First-principles data

DFT-PBEsol predicts that L12 TaCo3 has a volume per atom of 11.5 Å3/atom. When it is measured, the volume is 12.36 Å³/atom (diffraction).
hybrid DFT (HSE06) predicts that the (100) surface of YSc4N5 [C2/m] (14.1 Å film) has a computed band-gap energy of 1.20 eV.
DFT (r2SCAN) gives the (11-20) surface of Sn2GeSi [R3m] (6.4 Å film, hydrogen-capped) a VBM depth below vacuum of 4.88 eV.
DFT-PBEsol gives HfNbO4 [#115] a volume per atom of 10.5 Å3/atom.
PBE+D3 predicts that CaGa2P2 [P63/mmc] (remark: doubtful: the gap is so narrow that the bands may be crossed or inverted) has a computed band-gap energy of 0.13 eV.
DFT-PBEsol gives 4H hexagonal metallic silver(0001) (16.5 Å thick) an electron work function of 4.57 eV. In experiments on Ag (Fm-3m), the work function is 4.46 eV (average value).
MACE-MPA-0+D3(BJ) (machine-learned potential) gives a Vac_N× center (site 1 of 2) in Ba3Si6N4O9 [#143] (44-atom host supercell, chemical potentials taken from the elemental phases) a formation enthalpy of 4.73 eV.
DFT (LDA) gives baddeleyite-type hafnium dioxide(001) (10.4 Å thick) (remark: doubtful: the cells may differ in a second way, such as a distortion that only some of them made, so their differences needn't come from the stated change) a computed band-gap energy of 3.62 eV. When bulk HfO2 (monoclinic, P21/c) is measured, the band gap is 5.7 eV.
LAK predicts that Ga substituting for Si (site 4 of 5) in Sn3Si5 [P3m1] (1 in 20) has a mean density of states in a window of roughly ±0.4 eV centred on E_F of 0.121 states/eV per atom.
DFT-PBEsol predicts that the (100) surface of PdSe2 [Pa-3] (6.2 Å film) has a mean density of states in a window of roughly ±0.2 eV centred on E_F of 0.264 states/eV per atom.
DFT (r2SCAN) gives a Hf_Ti center in TiCrC2 [#166] (sublattice concentration 1/7) (remark: doubtful: the cells may be in different spin or electronic states, so their differences needn't come from the stated change) a lattice constant a of 3.032 Å, a unit cell dimension c of 14.51 Å and a ΔV_atom/V_atom of 5.476 %.
MACE-MPA-0 (machine-learned potential) gives Ni3Al4 [#12] a heat of formation of -0.50 eV per atom.
DFT (r2SCAN) gives Mg substituting for Na (site 1 of 2) in Na3Ag2Cl5 [C2/m] (1 in 9) a computed widest band gap in the vicinity of the Fermi level of 2.899 eV and a computed energy gap between occupied and unoccupied states of 0.000 eV.
PET-OMAD-S (machine-learned potential) gives D019 Mg3Cd(10-11) (14.9 Å thick) an E_surf of 0.79 J/m2.
DFT (r2SCAN) gives a 2D sheet of boron nitride (BN) [#187] (2-layer) (remark: doubtful) a VBM depth below vacuum of 6.09 eV.
DFT-PBEsol predicts that LiCuClBr(11-20) [#156] (7.8 Å thick) has a conduction band minimum below the vacuum level of 2.92 eV.
DFT-PBEsol gives MnFeCo2P2 [Pmn21] a D_calc of 7.547 g/cm^3, an avg. NN distance r_NN of 2.194 Å, a lattice constant a of 3.436 Å, a b-axis lattice constant of 5.711 Å, a unit cell dimension c of 6.516 Å and a mean nearest-neighbour (NN) distance of manganese for a coordination number of 13 of 2.582 Å.
MACE-MPA-0 (machine-learned potential) predicts that ZrTiSi2 [#11] has an arithmetic mean of the Voigt and Reuss shear moduli of 93.90 GPa, a polycrystalline Young's modulus (Hill) of 233.0 GPa, a Poisson's ratio (Hill) of 0.241, a longitudinal acoustic velocity (polycrystalline average) of 7.443 km s⁻¹, a transverse wave speed c_T in a polycrystalline solid of 4.349 km s⁻¹ and a Debye temperature (elastic) of 566.0 K.
PET-MAD-S 1.6+D3(BJ) (machine-learned potential) gives a 2D sheet of Sb4SSeTe4 [#8] (1 layer thick) a heat of formation of -0.11 eV per atom.
DFT-PBEsol gives Mn3Co [#221] (remark: doubtful) a volume per atom of 10.2 Å3/atom.
DFT (r2SCAN) gives an Au_Mg center in MgScGaO4 [#160] (sublattice concentration 1/4) a lattice constant a of 3.334 Å, a unit cell dimension c of 25.29 Å, an average distance from the impurity site to the 4 nearest atoms of 2.212 Å and a ΔV_atom/V_atom of 2.759 %.
DFT (r2SCAN) gives substitutional vanadium on the molybdenum site in TiMoAl6 [#12] (sublattice concentration 1/6) a mean density of states in a window of roughly ±0.4 eV centred on E_F of 0.254 states/eV per atom.
HSEsol predicts that ThSe3 [P21/m] has a computed band-gap energy of 2.07 eV.
DFT-PBEsol gives AlGaPAs [#8] a lattice constant a of 6.807 Å, a b-axis lattice constant of 3.930 Å, a unit cell dimension c of 6.811 Å, a D_calc of 3.916 g/cm^3, an avg. NN distance r_NN of 2.387 Å and a mean nearest-neighbour (NN) distance of gallium for a coordination number of 4 of 2.405 Å.
DFT-PBE gives chromium(III) nitride (CrN) [#139] a mean density of states in a window of roughly ±0.4 eV centred on E_F of 0.541 states/eV per atom and a maximum local spin moment of 2.049 μ_B. In the lab, CrN (phase not stated) shows an ordered moment of 2.36 μB (for Cr, 4.2 K, low-temperature distorted phase, neutron diffraction).
DFT (LDA) predicts that a neutral Zn vacancy (site 1 of 6) in Zn6S2Se3Te [Pm] (24-atom cell) has a computed widest band gap in the vicinity of the Fermi level of 1.117 eV and a computed energy gap between occupied and unoccupied states of 0.000 eV.
r2SCAN+rVV10 predicts that HfTiSe4 [#12] has a heat of formation of -1.42 eV per atom.
DFT-PBEsol predicts that NbWO4 [#65] has a softest optical mode frequency at q = 0 (negative if unstable) of 124.8 cm^-1.
DFT-PBE predicts that a film, in (111) orientation, of gold (Au) (~12 Å thick, outermost Au replaced by Pd) has an electron work function of 5.19 eV.
DFT (r2SCAN) predicts that a Vac_N× center in TiMoN [#156] (27-atom host supercell) has an average outward movement of the atoms coordinating the defect site of 0.068 Å and a largest host-atom relaxation distance of 0.081 Å.
DFT-PBE predicts that ZrTi2N3 [#71] has a mean density of states in a window of roughly ±0.2 eV centred on E_F of 0.422 states/eV per atom.
DFT-PBEsol predicts that the (11-20) surface of Ga3AlAs4 [P3m1] (6.0 Å film) has a conduction band minimum below the vacuum level of 4.55 eV.